{"formula": "MgI₂(0001) [P3̄m1] with a RbSmS₂(0001) [R3̄m] overlayer", "xc": "r²SCAN+rVV10 with HSE06 band edges", "remark": "4f levels left out", "valence band offset ΔEv (positive if lower in MgI₂) [eV]": 3.79, "conduction band offset ΔEc (positive if lower in MgI₂) [eV]": 2.74}
{"formula": "P42/mnm MoO2(100) on Pnma Pt3Ge2(001)", "xc": "r²SCAN+rVV10", "work of separation [J m⁻²]": 0.812, "shortest interatomic distance across the interface [Å]": 1.84, "junction contact potential [eV]": 0.382}
{"formula": "lanthanum pyrosilicate", "sg": "P2₁/c", "xc": "r²SCAN", "V/N [A^3/atom]": 14, "experiment": "La2Si2O7 (P-1): volume 13.17 Å³/atom (diffraction)"}
{"formula": "P-3m1 CaI2(0001) on P-3m1 ZrSe2(0001)", "xc": "r²SCAN+rVV10 with HSE06 band edges", "valence band offset ΔEv (positive if lower in ZrSe₂) [eV]": -0.903, "conduction band offset ΔEc (positive if lower in ZrSe₂) [eV]": 2.53}
{"formula": "ZnO(101̄0) [P6₃mc] covered by Na₃Sb(101̄0) [P6₃/mmc]", "xc": "r²SCAN+rVV10", "work of separation [J m⁻²]": 0.920, "shortest interatomic distance across the interface [Å]": 2.30, "interfacial dipole [eV]": -1.84}
{"formula": "Ta(110) [Im3̄m] contact on AlGa₃N₄(010) [Cm] [wurtzite (11-20)]", "xc": "r²SCAN+rVV10 with HSE06 band edges", "remark": "this method failed a lab check: a barrier's change between two metals on one substrate", "n-type Schottky barrier height [eV]": 1.12, "p-type Schottky barrier height [eV]": 2.61}
{"formula": "lead fluoride sulfate", "sg": "C2/c", "xc": "r²SCAN+rVV10", "V/N [A^3/atom]": 14, "experiment": "volume 14.53 Å³/atom (diffraction)"}
{"formula": "GaAs₀.₉₃₇₅Sb₀.₀₆₂₅/AlAs on GaAs₀.₉₃₇₅P₀.₀₆₂₅(001)", "xc": "HSE06 + SOC", "conduction band offset ΔEc (positive if lower in GaAs₀.₉₃₇₅Sb₀.₀₆₂₅) [eV]": 0.101, "valence band offset ΔEv (positive if lower in AlAs) [eV]": 0.706, "calculated bandgap of GaAs₀.₉₃₇₅Sb₀.₀₆₂₅ [eV]": 1.14, "calculated bandgap of AlAs [eV]": 1.95}
{"formula": "Cmcm V2B3(010) on Fm-3m TaN(100)", "xc": "r²SCAN+rVV10", "work of separation [J m⁻²]": 6.00, "shortest interatomic distance across the interface [Å]": 2.03, "junction contact potential [eV]": 0.774}
{"formula": "P2/c InNbO4(010) on Cmc21 Si2N2O(110)", "xc": "r²SCAN+rVV10", "work of separation [J m⁻²]": 2.71, "shortest interatomic distance across the interface [Å]": 1.68, "interfacial dipole [eV]": -1.58}
{"formula": "K₂PtS₂(011) [Immm] covered by Cu(100) [Fm3̄m], fit 2", "xc": "r²SCAN+rVV10", "shortest interatomic distance across the interface [Å]": 2.38, "interfacial dipole [eV]": 2.73}
{"formula": "In₀.₂₅Al₀.₆₈₇₅Ga₀.₀₆₂₅As/ZnSe₀.₇₅Te₀.₂₅ on ZnSe₀.₇₅Te₀.₂₅(110)", "xc": "HSE06 + SOC", "valence band offset ΔEv (positive if lower in ZnSe₀.₇₅Te₀.₂₅) [eV]": 0.296, "calculated bandgap of In₀.₂₅Al₀.₆₈₇₅Ga₀.₀₆₂₅As [eV]": 1.91, "calculated bandgap of ZnSe₀.₇₅Te₀.₂₅ [eV]": 1.94}
{"formula": "P63/mmc CuAlO2(10-10) on I-42m Ag2ZnSnS4(001)", "xc": "r²SCAN+rVV10 with HSE06 band edges", "valence band offset ΔEv (positive if lower in Ag₂ZnSnS₄) [eV]": -1.34, "conduction band offset ΔEc (positive if lower in Ag₂ZnSnS₄) [eV]": 0.842}
{"formula": "YTaN₂", "sg": "Pnma", "xc": "r²SCAN", "calculated density [g/cm3]": 9.86, "energy relative to competing phases [meV per atom]": 26, "cohesive energy per atom [eV atom⁻¹]": 7.05, "electronic density of states at the Fermi level N(EF) [per eV per atom]": 0.10}
{"formula": "Bi₂O₂Se(103) [I4/mmm] covered by Ti(0001) [P6₃/mmc]", "xc": "r²SCAN+rVV10", "remark": "this method failed a lab check: work of separation", "work of separation [J m⁻²]": 3.78}
{"formula": "BaSnS₃", "sg": "P2₁/c", "case": "(100) surface", "xc": "r²SCAN+rVV10", "surface formation energy [J m⁻²]": 0.3}